Computed values

TiMn₂ [P6₃/mmc] was studied in DFT-LDA, where its volume per atom equals 11.8 Å3/atom. Measurements on it find a volume of 13.27 Å³/atom (diffraction).